DFT results

According to DFT-PBEsol, orthorhombic perovskite SmScO$_{3}$ (remark: 4f levels left out) has a computed minimum vertical gap between the valence and conduction bands of 4.43 eV. As measured, SmScO3 (Pnma) has a band gap of 5.55 eV (film, ellipsometry).
At the hybrid DFT (HSE06) level, EuVO4 (I41/amd) (on the r2SCAN structure) shows a computed minimum vertical gap between the valence and conduction bands of 3.43 eV.
According to revPBE+D3, andradite (Ca$_{3}$Fe$_{2}$Si$_{3}$O$_{12}$) has a computed minimum vertical gap between the valence and conduction bands of 1.07 eV.
At the DFT (r2SCAN) level, chalcopyrite CuInS2 (I-42d) shows a computed minimum vertical gap between the valence and conduction bands of 0.35 eV. Measurements on it find a band gap of 1.53 eV (bulk).
At the PBE0 level, K$_{2}$CuGa$_{3}$Se$_{6}$ (C2/c) shows a computed minimum vertical gap between the valence and conduction bands of 2.96 eV.
According to r2SCAN0, YVO$_{4}$ (I4$_{1}$/amd) has a computed minimum vertical gap between the valence and conduction bands of 5.69 eV. When it is measured, the band gap is 3.7 eV (host lattice of activated phosphor).
According to HSE06, corrected for spin-orbit coupling, chalcopyrite CdSnP$_{2}$ has a computed minimum vertical gap between the valence and conduction bands of 1.16 eV. In the lab, it shows a band gap of 1.17 eV (chalcopyrite, direct, lowest interband transition A).
At the HSE06+D3 level, Sr$_{3}$Cu$_{2}$Sc$_{2}$O$_{5}$S$_{2}$ (I4/mmm) shows a computed minimum vertical gap between the valence and conduction bands of 3.40 eV. In the lab, it shows an optical gap of 3.1 eV (polycrystal, direct, bulk sample).
According to G0W0@r2SCAN, RbPSe6 (Pca21) (on the r2SCAN+rVV10 structure) has a computed minimum vertical gap between the valence and conduction bands of 2.97 eV.
At the r2SCANh level, half-Heusler YPtSb (r²SCAN-relaxed geometry) shows a computed minimum vertical gap between the valence and conduction bands of 0.87 eV. Measurements on YPtSb (F-43m) find a band gap of 0.16 eV (high-temperature resistivity).
At the HSE06, corrected for spin-orbit coupling level, marcasite FeTe2 (Pnnm) shows a computed minimum vertical gap between the valence and conduction bands of 1.69 eV.
According to G0W0@PBE, CdTe (after r2SCAN+rVV10 structural relaxation) has a computed minimum vertical gap between the valence and conduction bands of 1.48 eV. Measurements on it find a band gap of 1.5 eV (zinc blende).
According to DD-RSH-CAM with spin-orbit coupling, CsPbI$_{2}$Br (Pnma) (after r2SCAN+rVV10 structural relaxation) has a computed minimum vertical gap between the valence and conduction bands of 1.92 eV.
According to G0W0@r2SCAN, PbBiO$_{2}$Cl (Cmcm) (r²SCAN-relaxed geometry) has a computed minimum vertical gap between the valence and conduction bands of 3.52 eV. Experiment gives it an optical gap of 2.45 eV (at an unstated temperature, by diffuse reflectance, on a powder).
According to DFT-PBE, Ba$_{2}$B$_{6}$O$_{9}$(OH)$_{4}$ (P2$_{1}$) has a computed minimum vertical gap between the valence and conduction bands of 5.32 eV.
According to evGW0, La$_{2}$ZrS$_{5}$ (Pnma) (r²SCAN-relaxed geometry) has a computed minimum vertical gap between the valence and conduction bands of 2.48 eV.
At the DD-r2SCANH with spin-orbit coupling level, Li$_{2}$In$_{2}$GeSe$_{6}$ (Cc) (after r2SCAN+rVV10 structural relaxation) shows a computed minimum vertical gap between the valence and conduction bands of 2.52 eV. Experiment gives it a band gap of 2.3 eV (powder).
At the hybrid DFT (HSE06) level, CdCl$_{2}$ (R$\bar{3}$m) shows a computed minimum vertical gap between the valence and conduction bands of 5.13 eV. Experiment gives CdCl2 (R-3m) a band gap of 6.4 eV (single crystal, near-normal-incidence reflectance).
At the PBE0 level, K$_{2}$CuIn$_{3}$Se$_{6}$ (C2/c) (after r2SCAN+rVV10 structural relaxation) shows a computed minimum vertical gap between the valence and conduction bands of 2.50 eV.
At the CAM-B3LYP level, ferberite (FeWO4) (P2/c) (on the r2SCAN+U structure) shows a computed minimum vertical gap between the valence and conduction bands of 5.59 eV.
According to an optimally tuned hybrid with spin-orbit coupling, YAH (YAlO$_{3}$) (r²SCAN-relaxed geometry) has a computed minimum vertical gap between the valence and conduction bands of 6.87 eV.
At the G0W0@PBE level, Tl$_{2}$Hg$_{3}$S$_{4}$ (C2/c) (after r2SCAN+rVV10 structural relaxation) shows a computed minimum vertical gap between the valence and conduction bands of 2.36 eV.
According to r2SCANh, reedmergnerite (NaSi$_{3}$BO$_{8}$) has a computed minimum vertical gap between the valence and conduction bands of 7.07 eV.
According to DFT (r2SCAN), cubic ScF$_{3}$ has a computed minimum vertical gap between the valence and conduction bands of 7.51 eV.